Computed values

PBEsol on HSE06 bands with spin–orbit coupling gives B1 In1 N2 (#115) an electron mobility at 300 K (mean over directions) of 719.3 cm²/(V s), an electron mobility at 300 K (in the basal plane) of 729.9 cm²/(V s), an electron mobility at 300 K (along c) of 698.1 cm²/(V s), a hole mobility at 300 K (mean over directions) of 85.33 cm²/(V s), a hole mobility at 300 K (in the basal plane) of 86.76 cm²/(V s) and a hole mobility at 300 K (along c) of 82.47 cm²/(V s). HSE06@PBE gives Al2 As3 B1 (#156) a calculated band gap of 1.2 eV. r²SCAN predicts that Al2 Rh1 Ta1 (#123) has a lowest optical phonon at the zone centre (negative if imaginary) of 110.7 cm⁻¹, a resistivity from phonons at 300 K (in the basal plane) of 14.11 μΩ cm, a resistivity from phonons at 300 K (along c) of 26.71 μΩ cm, an electron-phonon coupling constant λ of 0.419 and an electrons' mean free path at 300 K of 7.390 nm. WC+SOC gives blue gold (AuIn2) (under biaxial strain of +1% in the (111) plane) a density of states within about 0.2 eV of the Fermi level of 0.352 states/eV per atom and a mean Fermi velocity of 10.99 10⁵ m/s. PBEsol predicts that C1 Mo2 N2 Ti1 (#187) has a formation energy of -0.9 eV/atom. PBEsol gives fcc Ca a density of 1.641 g/cm³, a mean distance to the nearest neighbour of 3.857 Å, a lattice constant a of 5.454 Å and a mean distance from the Ca site to its 12 nearest neighbours of 3.857 Å. When Ca (Fm-3m) is measured, the density is 1.54 g/cm³ (given as relative density) and a = 5.57 Å. PBEsol gives rutile GeO2 (#136) (under biaxial strain of +1.5% in the (001) plane) a bulk modulus of 199 GPa. Experiment gives unstrained GeO2 (argutite, P42/mnm) a bulk modulus of 258 GPa (isothermal). r²SCAN gives CrB-type ScSi (Cmcm) a density of states within about 0.2 eV of the Fermi level of 0.482 states/eV per atom, a mean Fermi velocity of 4.627 10⁵ m/s, a Drude plasma energy (mean over directions) of 4.006 eV and a resistivity times mean free path, ρλ (mean over directions) of 15.08 10⁻¹⁶ Ω m². PBE+D3(BJ) predicts that CsCl-type LaZn (#221) has a volume of 25 Å³/atom. In experiments on LaZn (Pm-3m), the volume is 26.37 Å³/atom (diffraction). r²SCAN predicts that Al2 Mo1 (#191) has a density of 5.542 g/cm³, a mean distance to the nearest neighbour of 2.587 Å, a lattice constant a of 4.387 Å, a lattice constant c of 2.696 Å and a mean distance from the Al site to its 3 nearest neighbours of 2.533 Å. PBEsol predicts that K2HBr (P4/mmm) has a bulk modulus of 15 GPa. PBEsol predicts that TaNbMoP3 (P3m1) has a density of states within about 0.2 eV of the Fermi level of 0.397 states/eV per atom, a shear modulus (Hill average) of 134.0 GPa, a Young's modulus (Hill average) of 333.2 GPa, an elastic constant C11 of 318.0 GPa, an elastic constant C12 of 117.7 GPa and an elastic constant C13 of 169.1 GPa. PBEsol predicts that Mg3 Sb2 (#164) (+2% uniaxial deformation along [11-20], cell otherwise fixed) has an energy relative to the unstrained cell of 2.343 meV/atom and a uniaxial stress, positive in tension of 1.438 GPa. LDA gives Al (at p = 5 GPa) a density of states within about 0.2 eV of the Fermi level of 0.377 states/eV per atom, a mean Fermi velocity of 14.87 10⁵ m/s, a Drude plasma energy (mean over directions) of 12.54 eV and a resistivity times mean free path, ρλ (mean over directions) of 4.922 10⁻¹⁶ Ω m². As measured, Al (Fm-3m) at ambient pressure has a plasma energy of 14.76 eV (Drude fit to measurements, epsilon infinity taken as 1) and a product of resistivity and mean free path of 7.6 10⁻¹⁶ Ω m² (single crystal, by Fuchs' model, residual resistivity against thickness). PBEsol predicts that Hg1 Li1 P1 (#216) has a formation energy of -0.3 eV/atom. PBE predicts that ordered HgTe0.75S0.25 (#215) has a volume of 34 Å³/atom. rev-vdW-DF2 predicts that C (#166) has a volume of 9 Å³/atom. Experiment gives C (Fd-3m) a volume of 5.67 Å³/atom (283 K, diffraction). EAM (force field) gives gamma-TiAl (at p = 15 GPa) a lowest optical phonon at the zone centre (negative if imaginary) of 226.3 cm⁻¹. PBEsol predicts that rock-salt CsF (Fm-3m) (-1% biaxial strain in the (001) plane) (remark: without LO-TO splitting) has a highest zone-center phonon frequency of 131 cm-1. In the lab, CsF (Fm-3m) shows a highest zone-centre phonon of 127 cm⁻¹ (film, far-infrared transmission). SevenNet-0 (machine-learned potential) gives C1 Hf2 O1 (#160) (remark: doubtful: it relaxed to a cell whose proportions differ from the given one's by over 8%) a volume of 15 Å³/atom. PBEsol gives B2 MgPd a density of states within about 0.2 eV of the Fermi level of 0.450 states/eV per atom, a mean Fermi velocity of 7.835 10⁵ m/s, a Drude plasma energy (mean over directions) of 7.591 eV and a resistivity times mean free path, ρλ (mean over directions) of 8.049 10⁻¹⁶ Ω m². PBE gives Ag a volume of 18 Å³/atom. As measured, it has a volume of 17.06 Å³/atom (diffraction). PBEsol gives L12 ScAl3 a lattice constant a of 4.073 Å, a density of 3.095 g/cm³, a mean distance to the nearest neighbour of 2.880 Å, a shortest distance from Al to its first shell of neighbours of 2.880 Å and a longest distance from Al to its first shell of neighbours of 2.880 Å. Measurements on it find a = 4.103 Å (L12 ordered cubic, 300 K) and a density of 3.032 g/cm³ (X-ray density). PBE0@PBE predicts that NaSbN2 (R-3m) has a calculated band gap of 3.4 eV.